Calculated properties

half-Heusler NiSnZr in F-43m
functional: DFT-HSE06
calculated minimum direct band gap: 1.23 eV
calculated band gap in the presence of spin-orbit coupling: 0.59 eV
experiment: smallest direct gap 1.0 eV (half-Heusler, single crystal, optical reflectivity with Kramers-Kronig analysis), band gap 0.5 eV (half-Heusler, single crystal, angle-resolved photoemission spectroscopy)

RbLa3Te4 in P63/mmc
functional: r2SCAN+rVV10
net spin moment: 0.00 Bohr magnetons per atom

BCa3N3 in P4/mmm
functional: DD-r2SCANH
excess of the smallest direct bandgap over the fundamental bandgap at the DD-r2SCANH level: 0.01 eV

Ge5Se6 in C2/m
functional: phonons alone in PBEsol, at 300 K
300 K mean free path of conduction electrons: 2.6 nm

AlNi4Si3Y2 in P-4m2
functional: DFT-r2SCAN
min. mode Gruneisen parameter at Γ (wavenumbers over 50 cm⁻¹): 1.42
−∂ln ω/∂ln V of the highest-frequency phonon at Γ: 1.98
pressure derivative of the highest zone-centre vibrational frequency: 4.92 cm⁻¹ per GPa
frequency of the highest optical mode at q = 0 neglecting LO–TO splitting: 360 1/cm
pressure derivative of the highest Raman-active phonon frequency: 4.92 cm⁻¹ per GPa
bulk modulus under hydrostatic pressure: 145 GPa

GaO4Ta in C2/m
functional: DD-RSH-CAM with spin-orbit coupling
calculated energy gap: 7.34 eV
experiment: GaO4Ta (P2/c): band gap 4.61 eV (powder, diffuse reflectance)

GdNaO4Ti in Pbcm
functional: DFT-r2SCAN
heat of formation: -3.22 eV atom⁻¹

Cu4GeSn in Cmcm
functional: DFT-r2SCAN
shear modulus G: 47 GPa
tensile modulus: 125 GPa

WZ InP
functional: HSE06+D3
calculated minimum direct band gap: 1.67 eV
calculated band gap in the presence of spin-orbit coupling: 1.63 eV
D_calc: 4.89 g cm⁻³
E_hull (compound itself excluded from the hull): 6 meV per atom
experiment: InP (P63mc): band gap 1.42 eV (nanostructure, 300 K, photoluminescence); InP (cubic, F-43m): density 4.81 g/cm³ (300 K)

Ge5Y2 in Pmmn, (103) facet
functional: DFT-r2SCAN
workfunction: 4.18 eV

AgGeInSe4 in I-4
functional: DFT-HSE06
cell volume per atom: 26.9 A^3/atom

GeS2Y3 in P-3m1
functional: DFT-r2SCAN
compression modulus: 80 GPa

Ga3PdSr2 in P6/mmm, spin-orbit: if heavy
functional: DFT-r2SCAN
r2SCAN resistivity of a square wire of width 8 nm at 300 K, including any spin-orbit correction: 53.2 uOhm cm

zircon-type LuO4P in I41/amd
functional: DFT-HSE06
calculated energy gap: 8.00 eV
experiment: band gap 8.3 eV

BaO6SrTi2 in I4mm
functional: the Bethe-Salpeter equation for an X-ray absorption spectrum (on r2SCAN's bands)
remark: at one of O's 2 sites
BSE absorption cross-section at the first O K-edge peak: 1.73 Mb

Pt2InGa in Pmmn, wavelength: 1200, thickness: 10
functional: DFT-r2SCAN
b*: 2
C* (CIE L*C*h): 2
solar-weighted absorptance of a planar surface: 38 %
daylight transmittance at a film thickness of 10 nm: 29 %
spectral bandwidth of optical hyperbolicity: 0.00 eV
reflectivity difference ΔR between polarisations at λ = 1200 nm: 17 points

Co4KSb12 in Im-3
functional: DFT-r2SCAN
max. atomic moment: 0.35 μ_B
volume magnetization μ0M: 0.03 T
magnitude of the spin polarisation P at the Fermi energy: 100 %
min(E_non-FM) − EFM: 13 meV per magnetic atom

C3Ge2Ti5 in R-3m
functional: DFT-r2SCAN
net spin moment: 0.00 Bohr magnetons per atom

Cu2HgS3SeSn in Cm
functional: optB86b-vdW
heat of formation: -0.29 eV atom⁻¹

ScInS3 in Fddd, temperature: 300
functional: r2SCAN+rVV10
direction-averaged phonon thermal conductivity of the isotopically pure crystal at 300 K from the Boltzmann transport equation with r2SCAN: 2.07 W/mK
four-phonon scattering fraction for heat-carrying modes at 300 K from the Boltzmann transport equation with r2SCAN: 8.2 %
phonon mean free path at which the normalized cumulative κL reaches 0.5 (BTE with r2SCAN, T = 300 K): 33.8 nm

Au5Ba7 in C2/m
functional: DFT-r2SCAN
D_calc: 6.62 g cm⁻³
E_hull (compound itself excluded from the hull): 14 meV per atom
E_coh: 3.28 eV atom⁻¹
density of states at the Fermi level: 0.64 per eV per atom

Y3Au4Zn2 in Amm2
functional: r2SCAN+rVV10
net spin moment: 0.00 Bohr magnetons per atom

delafossite AlCuO2 in R-3m
functional: Boltzmann equation in r2SCAN
off-diagonal fraction κOD/κL at 300 K (BTE, r2SCAN): 0.25 %
κ_lat along the lowest-conductivity axis (T = 300 K, BTE, r²SCAN): 56.08 W/mK
mean fractional phonon linewidth at T = 300 K from r²SCAN Boltzmann transport calculations: 1.95 %

PbSbO2Cl in Cmcm
functional: perturbation theory (r2SCAN)
ε_inf specified in the AMSET settings: 5.3

Ti2Si in I4/mcm
functional: DFT-r2SCAN
net spin moment: 0.00 Bohr magnetons per atom

Pb7SnTe8 in Fm-3m
functional: r2SCAN+rVV10
remark: without LO-TO splitting
ω_max(Γ): 111 1/cm

S3Zr in P21/m, temperature: 300
functional: HSE06+D3
HSE06 lattice thermal conductivity κ_lat in the c direction at 300 K from the phonon Boltzmann equation: 2.53 W/mK

H2Li2Pd in I4/mmm
functional: DFT-PBEsol
square-wire resistivity ρ (w = 8 nm, T = 300 K): 24.6 uOhm cm

MgNiSi2O6 in C2/c
functional: HSE06, on the structure from r2SCAN+U, of the electrons alone, at long wavelengths
birefringence magnitude: 0.022
refractive index n: 1.735

stannite CdCu2S4Sn, (001) facet
functional: DFT-r2SCAN
ionization potential: 5.14 eV

CoSe8Ti4 in C2/m, wavelength: 633, thickness: 10
functional: DFT-r2SCAN
smallest eigenvalue of the plasma frequency tensor: 1.12 eV
median-to-maximum ratio of the plasma frequencies along the three principal axes: 0.98
power reflection coefficient at 633 nm: 37 %
plasmonic quality factor −ε1/ε2 at 633 nm: 0.00
lightness index L*: 67
a*: 0.00

Ag2CdSSnTe3 in Cm
functional: Boltzmann equation in r2SCAN+rVV10
off-diagonal fraction κOD/κL at 300 K (BTE, r2SCAN): 14.00 %
lattice thermal conductivity anisotropy ratio κ_max/κ_min at 300 K (BTE, r2SCAN): 1.35
κ_lat along the lowest-conductivity axis (T = 300 K, BTE, r²SCAN): 0.57 W/mK
mean relative phonon linewidth at 300 K (dispersion-corrected r2SCAN): 6.4 %
average lattice thermal conductivity at 300 K from the Boltzmann transport equation with r2SCAN: 0.68 W/mK